When ScCuS2 (R-3m, rhombohedral) is calculated with MACE-MPA-0+D3(BJ) (machine-learned potential), the volume is 21.1 A^3/atom. As measured, ScCuS2 (P3m1) has a volume of 18.40 Å³/atom (diffraction). We ran DD-RSH-CAM on Ga7AlTeSe7 (P3m1, trigonal) (+1% [1-100] uniaxial strain) and found that its calculated direct gap E_g,dir is 1.693 eV. When CN (Pnnm, orthorhombic) (under 4 GPa) is calculated with HSE06+BSE, the BSE refractive index at 589 nm is 2.289. Experiment gives CN (Pbca) a refractive index of 1.462 (film, at 670 nm, 100 K, two-laser interferometry). We ran vdW-DF3-opt2 on Ag6HgGa (P4/mmm, tetragonal) and found that its volume is 17.6 A^3/atom. We ran DFT-PBEsol on TaTi3Bi2P2 (P3m1) and found that its reflectance (589 nm) is 47.75 %, its n at 589 nm is 3.139, its extinction coefficient at 589 nm is 2.627, its n at 193 nm is 1.506, its extinction coefficient at 193 nm is 2.606 and its lowest zone-centre optic mode frequency (negative when imaginary) is 71.53 cm⁻¹. We ran PET-OMat-S (machine-learned potential) on Ta7Fe (I4/mmm, tetragonal) and found that its isotropic shear modulus μ (Hill approximation) is 47.87 GPa, its polycrystalline Young's modulus (Hill) is 132.7 GPa, its single-crystal elastic constant C11 is 255.3 GPa, its single-crystal elastic constant C12 is 169.7 GPa, its single-crystal elastic constant C13 is 156.8 GPa and its single-crystal elastic constant C33 is 261.9 GPa. We ran DFT-HSE06 on Pb5CdSe3Te3 (P3m1, trigonal) ((11-20) plane strained biaxially by -4.5%) and found that its calculated energy band gap is 0.66 eV. We ran MS2 on K2BiRuO6 (Fm-3m, cubic) (remark: doubtful: it includes the strain energy of another functional's geometry) and found that its formation energy per atom is -1.22 eV atom⁻¹. When beta-berlinite (AlPO4) ((0001) plane strained biaxially by -1%) is calculated with DFT-r2SCAN, the lattice strain Δd/d_0 of the (0001) planes is 1.246 %. When Zn6TiO8 (Fm-3m, cubic) is calculated with DFT-PBEsol, the average electron effective mass is 0.24 m_e. When Ca2LiGa3Al4 (P-4m2, tetragonal) is calculated with r2SCAN+rVV10, the volume is 19.7 A^3/atom. When Ag3NbSeTe3 (Ima2, orthorhombic) is calculated with DFT-r2SCAN, the formation energy per atom is -0.36 eV atom⁻¹. When BeZnTe2 (Pna2_1, orthorhombic) is calculated with AM05 (remark: doubtful: it includes the strain energy of another functional's geometry), the formation energy per atom is -0.36 eV atom⁻¹. We ran DFT-r2SCAN on K2LiAg3V2O8 (P-4) (-2% biaxial strain in the (001) plane) and found that its strain-induced change in total energy is 1.715 meV per atom and its ⟨σ_∥⟩ (tension positive) is -0.930 GPa. We ran DFT-HSE06 on Zn2SiO4 (I-42d, tetragonal) (under 2.5 GPa) and found that its calculated direct gap E_g,dir is 4.815 eV. As measured, Zn2SiO4 (willemite, R-3) at ambient pressure has a band gap of 5.4 eV. When LaRhNiSnSb (P4/nmm, tetragonal) (ε_biax = -3% in the (100) plane, all other strains zero) is calculated with PET-OMat-S (machine-learned potential), the strain-induced change in total energy is 30.80 meV per atom and the ⟨σ_∥⟩ (tension positive) is -8.519 GPa. We ran PET-OMat-S (machine-learned potential) on TaNbCo3Ni3 (Amm2, orthorhombic) and found that its incompressibility is 224 GPa. When Pb2Cd2BeSe5 (Cm) is calculated with DFT-PBEsol, the direction-averaged hole mass m_h (harmonic mean) is 0.341 m_e. We ran DFT-r2SCAN on Pd2In3 (P-3m1, trigonal) ((0001) plane strained biaxially by -2.4%) (remark: doubtful) and found that its strain-induced change in total energy is 15.09 meV per atom. When LiHfIrGe (F-43m, cubic) is calculated with WC, the volume is 15.0 A^3/atom. When CsRb2Ag3As2 (R-3m, rhombohedral) ((0001) plane strained biaxially by -3%) is calculated with DFT-PBEsol, the direction-averaged hole mass m_h (harmonic mean) is 0.409 m_e, the strain-induced change in total energy is 7.345 meV per atom and the ⟨σ_∥⟩ (tension positive) is -1.356 GPa. When VFePd4 (Cmmm, orthorhombic) is calculated with DFT-r2SCAN (remark: doubtful), the formation energy per atom is -0.26 eV atom⁻¹. We ran PET-OMat-S (machine-learned potential) on ScZr4TiSn4 (P4/m, tetragonal) (remark: without LO-TO splitting) and found that its ω_max(Γ) is 242 cm⁻¹. When N (P6_3/mmc, hexagonal) is calculated with HSE06+D3, the calculated density is 1.075 g/cm³, the mean nearest-neighbor separation is 1.102 angstrom, the a-axis lattice constant is 3.669 angstrom and the minimum N–neighbor distance d_min is 1.102 angstrom. In experiments on it, the density is 0.995 g/cm³ (β, hcp, 39 K, X-ray diffraction) and a = 4.03, c = 6.57 Å (β).